Computed values

formula  space group  system  functional  remark  result  measured
ordered GeS1.5Se0.5  P3m1  -  PET-OMAD-S+D3(BJ) (machine-learned potential)  -  compression modulus 49 GPa  -
Al3Cu2Ni  P4/mmm  -  PET-OMat-S (machine-learned potential)  -  V/N 13 Å³/atom  -
TiNb3Li4  Im-3m  -  DFT-PBE  -  DOS near E_F (about ±0.2 eV) 0.530 states/eV per atom  -
O6PbSrTi2  I-42m  uniaxial strain ε = +3% along [001]  DFT-PBE  -  average strain perpendicular to the loading direction -0.905 %  -
GeSe  -  sheet, on the lattice of GeTe  DFT-PBE  -  E_vac − E_VBM 5.3 eV  -
AgCrTe2  R3m  +3% biaxial (0001) strain at constant perpendicular cell length  SevenNet-l3i5 (machine-learned potential)  without LO-TO splitting  maximum zone-center phonon frequency (no LO-TO splitting) 183 1/cm  -
delafossite AgAlO2  R-3m  -  PET-OMat-S (machine-learned potential)  -  elastic stiffness constant C44 26.27 GPa; Poisson's ratio ν_H in the Hill approximation 0.306  -
FeO6Sr2Ti  P4/mmm  -  DFT (r2SCAN)  doubtful: it includes the strain energy of another functional's geometry  E_form -2.9 eV atom⁻¹  -
Ta2NbPN2  Pm  -  DFT (LDA)  doubtful: it includes the strain energy of another functional's geometry  E_form -1.3 eV atom⁻¹  -
Si2Sn  Fm-3m  -  revPBE  doubtful: it includes the strain energy of another functional's geometry  structural energy difference relative to the P3m1 form 599.6 meV per atom  -
Se3W  Pm-3m  -  PBE+D3(BJ)  -  V/N 29 Å³/atom  -
Li2N2Sn  P-3m1  strained +3.38% in shear between [0001] and [1-100]  PBE0  -  calculated minimum vertical band gap 4.131 eV  -
Al2As4BIn  P3m1  -  PET-OMat-S (machine-learned potential)  -  compression modulus 67 GPa  -
AuLaO6Ti2  P4/mmm  -  MACE-MPA-0 (machine-learned potential)  -  lowest q = 0 optical phonon frequency ν_opt (minus sign if imaginary) 28.96 1/cm  -
ordered In0.4Ga0.4Al0.2P  Cm  -2% (010) biaxial strain  DFT-PBEsol  -  hole conductivity effective mass (directional harmonic mean) 0.241 m_0; strain energy 9.048 meV per atom; mean biaxial stress (tension positive) -3.246 GPa  -
AgCl6Cs2Sb double perovskite  -  -1% (110) biaxial strain  DFT-PBEsol  -  static dielectric constant ε_0 12  -
C2TiW  P3m1  same cell size and shape as WSiC2  DFT-PBEsol  -  DOS near E_F (about ±0.2 eV) 0.645 states/eV per atom; Fermi-surface average of v_F 3.258 10⁵ m/s  -
BiGaMo6  Pm-3  -  DFT (r2SCAN)  -  calculated energy gap 0.0 eV  -
CaF2  Fm-3m  -  DFT-PBEsol  -  V/N 13 Å³/atom  volume = 13.50 Å³/atom (100 K, diffraction)
CN2Zr3  P-3m1  +0.75% (11-20) biaxial strain  DFT-PBEsol  -  calculated energy gap 0.0 eV  -
ordered SrZr0.5Ti0.5O3  I4/m  strained +5.4% in shear between [100] and [001]  DFT-PBEsol  -  strain energy 8.536 meV per atom; shear stress component 4.442 GPa  -
PdPtSn2  Pmn21  strained +1.5% in shear between [010] and [100]  rSCAN  -  DOS near E_F (about ±0.2 eV) 0.232 states/eV per atom  -
AlGa5N6  R3  -  DFT (r2SCAN)  without LO-TO splitting  maximum zone-center phonon frequency (no LO-TO splitting) 705 1/cm  -
α-AgS2Sb  C2/c  uniaxial strain ε = -0.75% along [001]  DFT (r2SCAN)  -  lattice parameter a 12.81 Å; b-axis length 4.632 Å; c lattice constant 13.16 Å; calculated density 5.053 g/cm3; average distance from each atom to its closest neighbor 2.455 Å; minimum first-shell distance around Ag 2.389 Å  AgS2Sb (C2/c): a = 12.859, c = 13.227 Å (295 K, powder XRD, on the paper's own axes); unstrained AgS2Sb (miargyrite, C2/c): density = 5.25 g/cm³